At the PBE+D3(BJ) level, 3R-MoSSe [R3m] shows a polycrystalline shear modulus in the Voigt-Reuss-Hill approximation of 44.87 GPa, an aggregate Young's modulus Y (VRH) of 107.9 GPa, an elastic stiffness constant C11 of 210.4 GPa, an elastic stiffness constant C12 of 49.27 GPa and an elastic stiffness constant C13 of 17.23 GPa.

Experiment gives SrHfO3 (Pnma) at ambient pressure a Young's modulus of 219.8 GPa (polycrystal). Experiment gives SrHfO3 (orthorhombic perovskite, Pnma) at ambient pressure a shear modulus of 87.9 GPa (ceramic, 298 K, 91% dense, ultrasonic pulse-echo). According to SevenNet-l3i5 (machine-learned potential), cubic SrHfO₃ [Pm3̄m] (pressure: 12 GPa) has a polycrystalline shear modulus in the Voigt-Reuss-Hill approximation of 109.8 GPa, an aggregate Young's modulus Y (VRH) of 281.2 GPa, an elastic stiffness constant C11 of 435.3 GPa, an elastic stiffness constant C12 of 103.7 GPa, an elastic stiffness constant C44 of 82.79 GPa and a ν_VRH of 0.281.

Measurements on PbTe (Fm-3m) find a shear modulus of 22.6 GPa, a Young's modulus of 56 GPa (cubic, polycrystal, 293 K, isotropic average from single-crystal data), a C11 of 107.95 GPa (altaite, 298 K), a C12 of 7 GPa (single crystal, 300 K) and a C44 of 13.43 GPa (rock salt, 300 K). At the vdW-DF-cx level, altaite (PbTe) shows a polycrystalline shear modulus in the Voigt-Reuss-Hill approximation of 27.63 GPa, an aggregate Young's modulus Y (VRH) of 68.79 GPa, an elastic stiffness constant C11 of 125.5 GPa, an elastic stiffness constant C12 of 4.64 GPa and an elastic stiffness constant C44 of 15.34 GPa.

At the PET-OMat-S (machine-learned potential) level, tetragonal Ni₅Li₄Ga [P4/m] shows a polycrystalline shear modulus in the Voigt-Reuss-Hill approximation of 36.07 GPa, an aggregate Young's modulus Y (VRH) of 94.97 GPa, an elastic stiffness constant C11 of 141.0 GPa, an elastic stiffness constant C12 of 43.13 GPa, an elastic stiffness constant C13 of 78.91 GPa and an elastic stiffness constant C33 of 93.96 GPa.

At the PET-OMat-S+D3(BJ) (machine-learned potential) level, tetragonal ordered AlP₀.₇₅As₀.₂₅ [P4̄m2] shows a polycrystalline shear modulus in the Voigt-Reuss-Hill approximation of 44.33 GPa, an aggregate Young's modulus Y (VRH) of 113.1 GPa, an elastic stiffness constant C11 of 152.7 GPa, an elastic stiffness constant C12 of 35.01 GPa, an elastic stiffness constant C13 of 64.21 GPa and an elastic stiffness constant C33 of 123.2 GPa.

According to GFN1-xTB (tight binding), Al2PAs [P3m1] has a polycrystalline shear modulus in the Voigt-Reuss-Hill approximation of 32.98 GPa, an aggregate Young's modulus Y (VRH) of 85.26 GPa, an elastic stiffness constant C11 of 116.9 GPa, an elastic stiffness constant C12 of 51.93 GPa, an elastic stiffness constant C13 of 35.61 GPa and an elastic stiffness constant C33 of 137.2 GPa.

In experiments on Pd (Fm-3m), the shear modulus is 48.3 GPa, the Young's modulus is 117 GPa (fcc), the C11 is 227 GPa (cubic, single crystal, 298 K, adiabatic), the C12 is 175.2 GPa (280 K), the C44 is 71 GPa (single crystal) and the Poisson's ratio is 0.39 (fcc, 298 K, annealed). At the GFN1-xTB (tight binding) level, Pd shows a polycrystalline shear modulus in the Voigt-Reuss-Hill approximation of 8.16 GPa, an aggregate Young's modulus Y (VRH) of 24.04 GPa, an elastic stiffness constant C11 of 151.7 GPa, an elastic stiffness constant C12 of 149.2 GPa, an elastic stiffness constant C44 of 21.65 GPa and a ν_VRH of 0.473.

At the MACE-MPA-0 (machine-learned potential) level, half-Heusler ScNiBi [F-43m] shows a polycrystalline shear modulus in the Voigt-Reuss-Hill approximation of 51.20 GPa, an aggregate Young's modulus Y (VRH) of 130.5 GPa, an elastic stiffness constant C11 of 167.6 GPa, an elastic stiffness constant C12 of 60.91 GPa, an elastic stiffness constant C44 of 49.82 GPa and a ν_VRH of 0.275.

In experiments on unstrained CdS (hexagonal, P63mc), the shear modulus is 15 GPa (293 K, polycrystal average from single-crystal data) and the Young's modulus is 42 GPa (293 K, polycrystal average from single-crystal data). According to rev-vdW-DF2, trigonal CdS [P3₂21] (in the HgS lattice) has a polycrystalline shear modulus in the Voigt-Reuss-Hill approximation of 21.00 GPa, an aggregate Young's modulus Y (VRH) of 54.96 GPa, an elastic stiffness constant C11 of 70.91 GPa, an elastic stiffness constant C12 of 29.44 GPa, an elastic stiffness constant C13 of 37.24 GPa and an elastic stiffness constant C33 of 85.05 GPa.

According to PBEsol, monoclinic ordered ZnS₀.₅Se₀.₅ [Cm] has a polycrystalline shear modulus in the Voigt-Reuss-Hill approximation of 31.62 GPa and an aggregate Young's modulus Y (VRH) of 82.69 GPa.

At the PET-MAD-S 1.6 (machine-learned potential) level, monoclinic CaBeS₄ [P2₁/c] shows a polycrystalline shear modulus in the Voigt-Reuss-Hill approximation of 25.57 GPa, an aggregate Young's modulus Y (VRH) of 67.87 GPa, a ν_VRH of 0.327, a polycrystalline longitudinal sound velocity of 6.155 km s⁻¹, an aggregate shear-wave velocity VS of 3.118 km s⁻¹ and a θD from elastic constants of 392.3 K.

At the PET-OMat-S (machine-learned potential) level, tetragonal SrAl₂Ag [P4/mmm] shows a polycrystalline shear modulus in the Voigt-Reuss-Hill approximation of 23.34 GPa, an aggregate Young's modulus Y (VRH) of 60.01 GPa, an elastic stiffness constant C11 of 53.82 GPa, an elastic stiffness constant C12 of 36.46 GPa, an elastic stiffness constant C13 of 40.72 GPa and an elastic stiffness constant C33 of 92.67 GPa.

At the PET-OMat-S (machine-learned potential) level, tetragonal Co₂ZrV₂ [I4/mmm] shows a polycrystalline shear modulus in the Voigt-Reuss-Hill approximation of 34.95 GPa, an aggregate Young's modulus Y (VRH) of 97.51 GPa, an elastic stiffness constant C11 of 177.5 GPa, an elastic stiffness constant C12 of 141.9 GPa, an elastic stiffness constant C13 of 138.2 GPa and an elastic stiffness constant C33 of 204.8 GPa.

At the MACE-MPA-0 (machine-learned potential) level, rhombohedral CsTe₂O₆ [R3̄m] (remark: doubtful) shows a polycrystalline shear modulus in the Voigt-Reuss-Hill approximation of 46.08 GPa, an aggregate Young's modulus Y (VRH) of 121.0 GPa, an elastic stiffness constant C11 of 168.0 GPa, an elastic stiffness constant C12 of 76.87 GPa, an elastic stiffness constant C13 of 78.05 GPa and an elastic stiffness constant C33 of 166.6 GPa.

According to PET-OMAD-S (machine-learned potential), hexagonal Sc₂Zn₂CP₂ [P6̄m2] has a polycrystalline shear modulus in the Voigt-Reuss-Hill approximation of 47.05 GPa, an aggregate Young's modulus Y (VRH) of 121.7 GPa, an elastic stiffness constant C11 of 156.7 GPa, an elastic stiffness constant C12 of 82.86 GPa, an elastic stiffness constant C13 of 36.81 GPa and an elastic stiffness constant C33 of 264.4 GPa.

At the SevenNet-l3i5+D3(BJ) (machine-learned potential) level, rhombohedral ordered InP₀.₈As₀.₂ [R3m] shows a polycrystalline shear modulus in the Voigt-Reuss-Hill approximation of 33.54 GPa, an aggregate Young's modulus Y (VRH) of 86.01 GPa, an elastic stiffness constant C11 of 115.0 GPa, an elastic stiffness constant C12 of 44.96 GPa, an elastic stiffness constant C13 of 39.51 GPa and an elastic stiffness constant C33 of 114.4 GPa.

As measured, CoPt (phase not stated) has a Young's modulus of 196.13 GPa (tempered after quenching, partly ordered). According to EAM (force field), cubic CoPt [Pm3̄m] (remark: doubtful: the cell is unstable against strain in DFT) has a polycrystalline shear modulus in the Voigt-Reuss-Hill approximation of 40.97 GPa, an aggregate Young's modulus Y (VRH) of 116.1 GPa, an elastic stiffness constant C11 of 245.7 GPa, an elastic stiffness constant C12 of 226.7 GPa, an elastic stiffness constant C44 of 95.88 GPa and a ν_VRH of 0.417.

According to PET-OMat-S (machine-learned potential), tetragonal ordered In₀.₂₅Ga₀.₇₅Sb [I4̄2m] (I4̄2m site ordering) has a polycrystalline shear modulus in the Voigt-Reuss-Hill approximation of 24.15 GPa, an aggregate Young's modulus Y (VRH) of 60.70 GPa, an ω_max(Γ) of the simulation cell of 206.2 cm^-1, a ΔE vs. P4̄m2 order of -1.219 meV per atom, a ν_VRH of 0.257 and an empirical Vickers hardness estimate of 3.646 GPa.

At the MACE-MPA-0 (machine-learned potential) level, trigonal AlCu₂InO₄ [P3̄m1] (in the ScCu₂InO₄ lattice) shows a polycrystalline shear modulus in the Voigt-Reuss-Hill approximation of 30.99 GPa, an aggregate Young's modulus Y (VRH) of 82.90 GPa, an elastic stiffness constant C11 of 106.7 GPa, an elastic stiffness constant C12 of 65.91 GPa, an elastic stiffness constant C13 of 48.55 GPa and an elastic stiffness constant C33 of 267.1 GPa.

According to SevenNet-0+D3(BJ) (machine-learned potential), MgMnS2 [P-4m2] has a polycrystalline shear modulus in the Voigt-Reuss-Hill approximation of 17.11 GPa, an aggregate Young's modulus Y (VRH) of 46.79 GPa, an ω_max(Γ) of the simulation cell of 335.7 cm^-1, a ν_VRH of 0.367, a polycrystalline longitudinal sound velocity of 5.424 km s⁻¹ and an aggregate shear-wave velocity VS of 2.486 km s⁻¹.

At the MACE-MPA-0 (machine-learned potential) level, rhombohedral CdBe₄Au₃ [R3] shows a polycrystalline shear modulus in the Voigt-Reuss-Hill approximation of 42.03 GPa, an aggregate Young's modulus Y (VRH) of 115.1 GPa, an elastic stiffness constant C11 of 198.4 GPa, an elastic stiffness constant C12 of 122.7 GPa, an elastic stiffness constant C13 of 121.9 GPa and an elastic stiffness constant C33 of 190.4 GPa.

According to r2SCAN+rVV10, tetragonal ordered CdS₀.₅Se₀.₅ [P4/mmm] has a polycrystalline shear modulus in the Voigt-Reuss-Hill approximation of 37.87 GPa, an aggregate Young's modulus Y (VRH) of 98.05 GPa and a ν_VRH of 0.295.

According to MACE-MPA-0 (machine-learned potential), MgHg5S3Se3 [Pm] has a polycrystalline shear modulus in the Voigt-Reuss-Hill approximation of 14.16 GPa, an aggregate Young's modulus Y (VRH) of 38.35 GPa, a ν_VRH of 0.354, a polycrystalline longitudinal sound velocity of 3.071 km s⁻¹, an aggregate shear-wave velocity VS of 1.461 km s⁻¹ and a θD from elastic constants of 160.4 K.

At the GFN1-xTB (tight binding) level, monoclinic InGa₅P₆ [Cm] shows a polycrystalline shear modulus in the Voigt-Reuss-Hill approximation of 37.13 GPa, an aggregate Young's modulus Y (VRH) of 94.88 GPa, a ν_VRH of 0.278, an empirical Vickers hardness estimate of 5.607 GPa, a polycrystalline longitudinal sound velocity of 5.547 km s⁻¹ and an aggregate shear-wave velocity VS of 3.078 km s⁻¹.